DFT results

With PBEsol, we obtain for Mg$_{5}$Zn in #123 a mean atomic volume of 20.9 Å³/atom.
Experiment gives KO3I (P1) a volume of 17.76 Å³/atom (diffraction). With MACE-MPA-0 (machine-learned potential), we obtain for KO3I in P21/m a mean atomic volume of 21.0 Å³/atom.
With r²SCAN, we obtain for TaMo2MnRu2 in I4/mmm a mean atomic volume of 14.6 Å³/atom.
Calculations on Re$_{2}$WNi$_{12}$ in #87 with r²SCAN yield a mean atomic volume of 11.2 Å³/atom.